formula; symmetry; system; functional; remark; result; experiment
ordered Cd₀.₂₅Mg₀.₇₅Se; Pmm2; -; HSE06; -; "calculated minimum direct band gap 2.916 eV; median photon energy hν for optical transitions 6.952 eV"; -
C₁₀H₄Br₂N₄S₄; P2₁/c; -; rVV10; -; calculated minimum direct band gap 1.162 eV; -
CaPbTe2; P4/mmm; -; HSE06; -; calculated minimum direct band gap 1.359 eV; -
Al₂InGa₅As₇Sb; Pm; +0.5% uniaxial strain along [001]; HSEsol; doubtful: the result may owe much to the strain of another method's geometry; calculated minimum direct band gap 0.279 eV; -
Rb₂KCu₃Sb₂; R-3m; -; HSE06; -; calculated minimum direct band gap 1.891 eV; -
C₈H₁₀N₂; P2₁/c; -; HISS; -; "calculated minimum direct band gap 8.472 eV; hole effective mass (harmonic mean over directions) 1.558 m0"; -
HfTiSi₂C₄; P3m1; -; r2SCAN; -; calculated minimum direct band gap 1.354 eV; -
ordered ZrS₀.₂Se₁.₈; P3m1; -3% biaxial strain in the (0001) plane; HSEsol; -; calculated minimum direct band gap 1.512 eV; -
Tl₂SrZn₂S₄; C2/m; -; GW (G0W0 from PBE); -; calculated minimum direct band gap 2.756 eV; -
lanthanum zirconate; P2₁; -; DD-RSH-CAM+SOC; -; calculated minimum direct band gap 6.716 eV; -
Cd₂Hg₂ZnSe₃S₂; Cm; -; AM05; -; calculated minimum direct band gap 0.229 eV; -
α-cristobalite germania; P4₁2₁2; +1.2% shear strain between [100] and [001]; HSE06; -; "calculated minimum direct band gap 5.549 eV; hole effective mass (harmonic mean over directions) 2.829 m0; E_strain 0.329 meV atom⁻¹; τ 0.576 GPa"; unstrained GeO2 (rutile, P42/mnm): band gap 4.68 eV (10 K, optical absorption)
SiSb₄Te₇; P-3m1; +2.4% biaxial strain in the (0001) plane; HSE06; -; calculated minimum direct band gap 0.397 eV; -
Ba3ZnP2O; P4/mmm; at 1.5 GPa; ωB97X; -; calculated minimum direct band gap 5.662 eV; -
CHCl3; P63; at 3 GPa; DD-r²SCANH; -; calculated minimum direct band gap 8.438 eV; -
Cd₂Zr₃O₈; C2/m; +0.5% biaxial strain in the (010) plane; LDA; -; calculated minimum direct band gap 3.215 eV; -
In2Si2O7; C2/m; at 10 GPa; GW (G0W0 from HSE06); -; "calculated minimum direct band gap 6.252 eV; median photon energy hν for optical transitions 14.71 eV"; -
C₂₆H₈I₂F₁₄N₂O₄; P-1; -; HSE06+D3(BJ); -; "calculated minimum direct band gap 2.456 eV; Hill shear modulus 3.34 GPa; Young's modulus (Voigt–Reuss–Hill average) 8.87 GPa; Voigt-Reuss-Hill Poisson ratio ν_VRH 0.327"; -
ZnMoN₂; P6₃mc; -; HSE06; -; calculated minimum direct band gap 2.045 eV; -
C₂H₃CuClN; P2₁/m; -; HSE06+D3(BJ); -; "calculated minimum direct band gap 4.066 eV; median photon energy hν for optical transitions 10.03 eV"; -
Cd₂InSbO₆; R3; +2.25% uniaxial strain along [0001], other dimensions held; TASK; -; calculated minimum direct band gap 2.057 eV; -
Ca3WO6; P21/c; +1.2% uniaxial strain along [100]; LDA; -; calculated minimum direct band gap 3.293 eV; -
barium tin oxide; R-3; at 15 GPa; DD-RSH-CAM; -; calculated minimum direct band gap 6.611 eV; BaSnO3 (Pm-3m) at ambient pressure: smallest direct gap 3.5 eV (single crystal, onset of direct absorption, approximate, ellipsometry)
Ge2Bi2S2Te3; R3m; +1.6% biaxial strain in the (0001) plane; HSE06; -; calculated minimum direct band gap 0.930 eV; -
post-aragonite CaCO3; Pmmn; at 8 GPa; r2SCAN; -; calculated minimum direct band gap 5.106 eV; -
PSeCl; P2₁/m; -; HSE06+D3(BJ); -; "calculated minimum direct band gap 1.036 eV; median photon energy hν for optical transitions 4.903 eV"; -
CsZnP; P-6m2; -; mTASK; -; calculated minimum direct band gap 2.522 eV; -
PbBi₂Te₂Se₂; P2/m; -; rev-vdW-DF2; -; calculated minimum direct band gap 0.270 eV; -
CGa4Cl6O; R3m; at 1 GPa; GW (G0W0 from HSE06); -; calculated minimum direct band gap 4.973 eV; -
silicon carbide; P3m1; +2.25% shear strain between [11-20] and [0001]; SCAN0; -; "calculated minimum direct band gap 4.842 eV; median photon energy hν for optical transitions 9.702 eV"; unstrained SiC (3C, F-43m): smallest direct gap 5.8 eV (X5v-X1c critical point transition, assigned with band calculation, reflectivity)
MgZnMo₂N₄; P-3m1; -; MN12-SX; -; calculated minimum direct band gap 2.551 eV; -
Ba4Ta2O9; P63/m; -; LC-ωPBE; -; calculated minimum direct band gap 11.06 eV; -